* ZrWMnOs [I-4m2]: PET-OMat-S (machine-learned potential) volume per atom 15.6 Å3/atom
* Al2Ga4P3As3 [P1], uniaxial strain ε = -3% along [010]: r2SCAN+D3(BJ)-ATM directional harmonic mean hole mass ⟨1/m_h*⟩⁻¹ 0.232 m₀, strain energy 8.328 meV atom⁻¹, uniaxial stress σ (positive in tension) -4.084 GPa
* Cu2O [Pn-3m]: PBEsol volume per atom 12.8 Å3/atom [measured: volume = 12.97 Å³/atom (diffraction)]
* ordered Sn0.5Si0.5C [P-4m2], uniaxial strain ε = -1.6% along [100]: PBE calculated E_g^dir 1.946 eV